DFT results

hexagonal GaN / PET-MAD-S 1.6 (machine-learned potential) / volume 11.4 Å³ per atom; vs observed: volume = 11.52 Å³/atom (diffraction)
Zn2SeTe (P-4m2, no. 115), uniaxial [001] strain of +1% / PBEsol / volume 25.1 Å³ per atom
Ga3B2Bi5 (I-4m2) / PET-OMAD-S (machine-learned potential) / volume 26.8 Å³ per atom
Hg8SeTe7 (P3m1, no. 156) / HSE06 / volume 34.7 Å³ per atom
MgGa2HfO6 (R3) / PBEsol / volume 10.5 Å³ per atom
Al5PSb4 (R3m, no. 160) / vdW-DF2 / volume 29.9 Å³ per atom
Mo2WRu3Ni6 (C2/m, no. 12) / HSE06 / volume 12.3 Å³ per atom
ZrTaP (P-62m, no. 189) / MACE-MPA-0 (machine-learned potential) / volume 16.8 Å³ per atom
HgCuSTe (R3m, no. 160) / r²SCAN / volume 24.9 Å³ per atom
B2 RuGa (Pm-3m, no. 221) / r²SCAN / volume 13.5 Å³ per atom; vs observed: volume = 13.64 Å³/atom (diffraction)
NaIrTe2 (P63/mmc, no. 194), -0.75% equibiaxial strain in (0001) / HSE06 / volume 25.8 Å³ per atom
ZrMo2C2 (Immm, no. 71) / PBEsol / volume 13.1 Å³ per atom